According to DFT-PBE, bcc iron has an electronic density of states near the Fermi level (within about 0.2 eV) of 0.956 states/eV per atom, a mean Fermi speed of 3.909 10⁵ m/s, a spin polarisation near the Fermi level of 45.61 %, a polycrystalline shear modulus in the Voigt-Reuss-Hill approximation of 79.60 GPa, a Young's modulus E in the Hill approximation of 210.0 GPa and a C11 of 275.0 GPa. Experiment gives it a shear modulus of 82 GPa (α, 293 K), a Young's modulus of 205 GPa (polycrystal, mean of compiled measurements) and a C11 of 242 GPa (bcc α). At the DFT (r2SCAN) level, YGa3B3 [R3m] (remark: doubtful: it includes the strain energy of another functional's geometry) shows a formation energy per atom of 0.1 eV per atom. At the DFT-PBE level, hexagonal HfZr5N6 [P-6m2] (biaxial ε∥ = -2.4%, (11-20) plane) shows a strain perpendicular to the (11-20) plane of 1.400 %. At the DFT (r2SCAN) level, orthorhombic Ni4GeSi3 [Amm2] (biaxial ε∥ = +0.75%, (001) plane) shows an electronic density of states near the Fermi level (within about 0.2 eV) of 0.276 states/eV per atom, a strain energy of 1.169 meV/atom and an average in-plane stress (σxx + σyy)/2 (tensile > 0) of 2.172 GPa. At the DFT-PBEsol level, trigonal AgPd2AuIn2 [P3m1] ((11-20) biaxial strain, ε∥ = +1.6%, ε⊥ = 0) shows a mean nearest-neighbour distance of 2.784 Å, a smallest first-neighbour distance of silver of 2.768 Å and a d_max from Ag to its first coordination shell of 3.435 Å. At the RPBE level, orthorhombic MgZnBr4 [Cmmm] shows a formation energy per atom of -1.2 eV per atom. According to DFT-PBE, a sheet of GeSnI4 (-0.75% biaxial strain in its plane) has an effective mass of electrons of 0.26 mₑ. According to MACE-MPA-0 (machine-learned potential), trigonal YScAl2O6 [P-3m1] has a C44 of 136.3 GPa, an isotropic Poisson ratio (VRH) of 0.287, an aggregate compressional wave velocity VP of 8.315 km s⁻¹, a vt (polycrystal) of 4.541 km s⁻¹ and a Debye characteristic temperature from elastic data of 671.7 K. According to DFT-PBEsol, SnWO5 [I4mm] (at 5 GPa) has a lattice constant a of 5.278 Å, a unit-cell parameter c of 8.986 Å, a density ρ of 5.075 g/cc, a mean nearest-neighbour distance of 1.843 Å, a smallest first-neighbour distance of tin of 1.959 Å and a d_max from Sn to its first coordination shell of 1.971 Å. According to DFT-PBE, CaSnS3 [R3m] has a computed lowest direct bandgap of 0.543 eV. Experimentally, CaSnS3 (orthorhombic, Pnma) has a band gap of 1.72 eV (film). At the PET-OMat-S (machine-learned potential) level, NaKH2S2 [Pccm] (remark: doubtful: it relaxed to a cell whose proportions differ from the given one's by over 8%) shows a polycrystalline shear modulus in the Voigt-Reuss-Hill approximation of 5.47 GPa, a Young's modulus E in the Hill approximation of 14.02 GPa, an isotropic Poisson ratio (VRH) of 0.282, an aggregate compressional wave velocity VP of 3.626 km s⁻¹, a vt (polycrystal) of 1.997 km s⁻¹ and a Debye characteristic temperature from elastic data of 224.0 K. According to DFT-PBE, tetragonal Sr2TiMoO6 [I4/m] has a V/N of 13 A^3/atom. At the r2SCAN+D3(BJ) level, hexagonal WMoSe2Te2 [P-6m2] (biaxial ε∥ = +1.5%, (0001) plane) (remark: doubtful: the gap is so narrow that the bands may be inverted) shows a hole effective mass mh* harmonically averaged over directions of 0.584 mₑ. At the r2SCAN+D3(BJ)-ATM level, beta-H2CdO2 (uniaxial [0001] strain of -1.5%) shows a V/N of 10 A^3/atom. Experiment gives unstrained H2CdO2 (Cm) a volume of 9.85 Å³/atom (diffraction). At the GLLB-SC level, GaAl3As3Sb [Cm] shows an effective mass of electrons of 0.30 mₑ. According to AM05, tetragonal Ti2Pt2SiGe [P-4m2] has a V/N of 17 A^3/atom. At the HSEsol level, monoclinic Y3Sc2Ga3N8 [Cm] (in the Y3Sc2In3N8 lattice) shows a computed Eg of 2.3 eV. According to DFT-PBEsol, orthorhombic HfVSe4 [Cmmm] (uniaxial [100] strain of +3%) has a net magnetization of 0.2 μ_B/atom. According to SevenNet-l3i5 (machine-learned potential), rhombohedral Co3SeSn2S [R3m] (remark: without LO-TO splitting) has a top zone-centre optical mode of 405 cm-1. At the DFT-PBEsol level, W3MoO12 [P4] (-0.5% biaxial strain in the (001) plane) shows a strain energy of 0.458 meV/atom and an average in-plane stress (σxx + σyy)/2 (tensile > 0) of -0.738 GPa. According to DFT-PBEsol, Cr3Si4As2 [C222] has a V/N of 13 A^3/atom. At the DFT-PBEsol level, an isolated sheet of zinc chloride (ZnCl2) shows a mean nearest-neighbour distance of 2.446 Å, a z_max − z_min of the atomic positions of 2.725 Å, a lattice constant a of 3.518 Å and an average distance from the Zn site to its 6 nearest neighbors of 2.446 Å. At the DFT (r2SCAN) level, trigonal Cs4V5O12 [P-3m1] shows a largest atomic spin magnetic moment of 2.460 Bohr magnetons. At the PBE+D3(BJ) level, monoclinic In4S3Te3 [Cm] (biaxial ε∥ = -2%, (100) plane) shows a d_max from S to its first coordination shell of 2.682 Å and a strain perpendicular to the (100) plane of 2.013 %. According to DFT (LDA), rhombohedral WMoS4 [R3m] (biaxial ε∥ = +2%, (0001) plane) has an effective mass of electrons of 0.62 mₑ. At the DFT-PBEsol level, cubic Hf4Co7Ge6 [Im-3m] shows a density ρ of 11.11 g/cc, a mean nearest-neighbour distance of 2.486 Å, a lattice constant a of 7.759 Å and an average distance from the Hf site to its 12 nearest neighbors of 2.768 Å. According to hybrid DFT (HSE06), an isolated sheet of W2S3Se (remark: doubtful) has an E_vac − E_VBM of 6.1 eV. At the DFT-PBEsol level, hexagonal tantalum digermanide (TaGe2) [P6_222] shows a lowest Γ-point phonon frequency excluding acoustic modes (imaginary reported as negative) of 78.73 cm-1. At the DFT-PBE level, hexagonal Ag2BiSn [P-6m2] shows a formation energy per atom of 0.1 eV per atom. At the MACE-MPA-0 (machine-learned potential) level, tetragonal TiTaRu2 [P4/mmm] (at 2 gigapascals) shows a lowest Γ-point phonon frequency excluding acoustic modes (imaginary reported as negative) of 103.0 cm-1. At the HSEsol level, cubic Ag2O [Pn-3m] shows a computed Eg of 1.2 eV. Measurements on it find a band gap of 1.2 eV (300 K). At the DFT (LDA) level, orthorhombic titanium monosilicide (TiSi) [Cmmm] (uniaxial [001] strain of +0.8%) shows a V/N of 14 A^3/atom.